Calculated properties

## tetragonal AgAuAl₂ (P4mm)
EAM (force field) results
remark: doubtful: it relaxed to a cell whose proportions differ from the given one's by over 8%
volume per atom: 17.4 Å^3/atom

## trigonal GaAl₃N₂P₂ (P3m1), +4.5% isotropic strain within the (0001) plane
DFT-PBEsol results
volume per atom: 16.1 Å^3/atom

## tetragonal CsO₂
DFT-r2SCAN results
volume per atom: 23.0 Å^3/atom
experiment: volume 24.55 Å³/atom (diffraction)

## orthorhombic Si₂CGe (Pmm2), -1.5% [010] uniaxial strain
optB86b-vdW results
volume per atom: 15.6 Å^3/atom

## orthorhombic KTlGeCl₅Br (Imm2)
DFT-r2SCAN results
volume per atom: 27.1 Å^3/atom

## monoclinic Pb₂Sn₂Se₂STe (Cm)
DFT-r2SCAN results
volume per atom: 29.4 Å^3/atom

## trigonal In₃Ga₅P₈ (P3m1)
PET-OMat-S (machine-learned potential) results
volume per atom: 22.9 Å^3/atom

## TiMoN (P4/nmm)
DFT-r2SCAN results
volume per atom: 11.8 Å^3/atom

## cubic W₃Rh (Pm-3m)
DFT-PBEsol results
volume per atom: 15.2 Å^3/atom

## rhombohedral BeMg₃STe₃ (R3m)
DFT-HSE06 results
volume per atom: 27.7 Å^3/atom

## monoclinic Ag₂Fe₂SeTe₃ (C2)
DFT-PBEsol results
remark: not the ground state
volume per atom: 25.8 Å^3/atom

## NiAs-type MgO (P63/mmc)
DFT (LDA) results
volume per atom: 9.1 Å^3/atom
experiment: MgO (Fm-3m): volume 9.34 Å³/atom (diffraction)

## rhombohedral Y₂VAu₃ (R-3m)
DFT-HSE06 results
volume per atom: 21.0 Å^3/atom

## triclinic AsP₃ (P1)
optB88-vdW results
remark: doubtful: it relaxed to a cell whose proportions differ from the given one's by over 8%
volume per atom: 20.0 Å^3/atom

## orthorhombic NiSi (Pmmn)
SCAN results
volume per atom: 11.2 Å^3/atom
experiment: NiSi (Pnma): volume 12.10 Å³/atom (diffraction)

## CdGeSe2 (P4/mmm)
SCAN+rVV10 results
volume per atom: 22.3 Å^3/atom